rhombohedral SiGe (R3m, rhombohedral) was studied in HSE06, where its calculated direct band gap equals 1.418 eV. orthorhombic GaAlSb2 (Pmc21, orthorhombic) was studied in PBEsol, where its calculated direct band gap equals 0.303 eV. Within HSEsol+SOC, tetragonal SrCdO2 (P4/mmm, tetragonal) (same cell size and shape as CaCdO2) is found to have a calculated direct band gap of 2.282 eV. wurtzite CdTe (P63mc) was studied in HSE06@PBE, where its calculated direct band gap equals 1.483 eV. Experimentally, CdTe (P63mc) has a band gap of 1.47 eV (film, UV-Vis absorption). ZnGePAs (I212121) (+2% uniaxial strain along [010], other dimensions held) was studied in PBE+D3(BJ), where its calculated direct band gap equals 0.406 eV. Within PBEsol0, rhombohedral scandium aluminate (ScAlO3) (R-3c, rhombohedral) (5 GPa) is found to have a calculated direct band gap of 6.572 eV. trigonal Ga2SeS (P3m1, trigonal) (-1.5% (0001) biaxial strain) was studied in HSE06@PBE, where its calculated direct band gap equals 2.272 eV. monoclinic Cd2SeSO8 (Pm, monoclinic) was studied in HSE06@PBE, where its calculated direct band gap equals 4.295 eV. Within PBE+D3+SOC, trigonal Cd2SeTe (P3m1, trigonal) (remark: doubtful: the gap is so narrow that the bands may be crossed or inverted) is found to have a calculated direct band gap of 0.042 eV. Within PBE+D3(BJ)+SOC, tetragonal In3GaP4 (P-4m2, tetragonal) (+0.8% (001) biaxial strain) is found to have a calculated direct band gap of 0.654 eV. When In0.75Ga0.25P (P63mc) is measured, the band gap is 1.6 eV (nanostructure, 10 K, photoluminescence assigned to band-to-band emission). cubic Na3SbSe3 (P213, cubic) was studied in HSE06@PBE, where its calculated direct band gap equals 2.769 eV. Within LDA, rhombohedral sodium niobate (NaNbO3) (R3m, rhombohedral) is found to have a calculated direct band gap of 3.027 eV. In experiments on NaNbO3 (Pbcm), the smallest direct gap is 4.45 eV (295 K, spectroscopic ellipsometry). Within GW (G₀W₀@PBEsol), FeSi-type ruthenium monosilicide (P213, cubic) (-2.25% (001) biaxial strain) (remark: doubtful: the step to a band edge, which was taken from another method's bands, may not hold here) is found to have a calculated direct band gap of 0.429 eV. Measurements on unstrained RuSi (P213) find a band gap of 0.26 eV (electrical transport). Within LDA, monoclinic BST50 (BaSrTi2O6) (Cm, monoclinic) ([100]–[010] shear strain: +3.6%) is found to have a calculated direct band gap of 2.569 eV. Experimentally, BaSrTi2O6 (alloy, Pm-3m) has a smallest direct gap of 3.96 eV (film, optical transmittance). Within PBE, orthorhombic BaSc2TiO6 (Imm2, orthorhombic) is found to have a calculated direct band gap of 2.995 eV. Within optB88-vdW, rhombohedral InGaAl2O6 (R3, rhombohedral) (uniaxial [11-20] strain of +3%, laterally clamped) is found to have a calculated direct band gap of 2.667 eV. Within PBEsol, a 2D form of SnGeO2 (ε = +2.4% along the shortest lattice translation, zero transverse strain) is found to have a calculated direct band gap of 3.068 eV. PbSnO2 (P4mm) was studied in HSE06@PBE, where its calculated direct band gap equals 2.495 eV. tetragonal Al2GaBAs4 (P-42m, tetragonal) (+1.2% (001) biaxial strain) was studied in HSE06@PBE, where its calculated direct band gap equals 1.476 eV. Within PBE0, tetragonal YScN2 (P4/mmm, tetragonal) is found to have a calculated direct band gap of 1.708 eV. Within GLLB-SC, orthorhombic BaPbZr2O6 (Amm2, orthorhombic) is found to have a calculated direct band gap of 6.396 eV. Within GW (G₀W₀@PBE), trigonal SnSi3C4 (P3m1, trigonal) (biaxially strained by +3% in the (0001) plane, cell otherwise fixed) is found to have a calculated direct band gap of 3.385 eV. Within LDA, orthorhombic AuBiCl4 (Cmmm, orthorhombic) is found to have a calculated direct band gap of 0.805 eV. Within GW (G₀W₀@PBE), ScTaO4 (P-4m2) is found to have a calculated direct band gap of 4.266 eV. Within HSEsol, In5PAs4 (R3m) is found to have a calculated direct band gap of 0.407 eV. Within mBJ, trigonal GaAlBN3 (P3m1, trigonal) (2.5 GPa) is found to have a calculated direct band gap of 4.267 eV. A sheet of Al2SeS (+1.5% biaxial strain in its plane) was studied in PBE+D3, where its calculated direct band gap equals 2.634 eV. tetragonal MgCdPb2O4 (P4mm, tetragonal) was studied in HSE06, where its calculated direct band gap equals 2.663 eV. wurtzite silicon carbide (uniaxially strained by -1% along [0001]) was studied in HSE06@PBE, where its calculated direct band gap equals 5.008 eV. When unstrained SiC (cubic, F-43m) is measured, the smallest direct gap is 6.0 eV (300 K). Within HSEsol, BaSnO2 (P4mm) is found to have a calculated direct band gap of 1.965 eV. wurtzite indium nitride (P63mc, hexagonal) (3 GPa) was studied in HSE03, where its calculated direct band gap equals 0.486 eV. Experiment gives InN (wurtzite, P63mc) at ambient pressure a band gap of 0.69 eV (298 K). tetragonal aluminum arsenate (AlAsO4) (I-4, tetragonal) (same cell size and shape as AlPO4) was studied in GW (G₀W₀@PBE), where its calculated direct band gap equals 7.775 eV.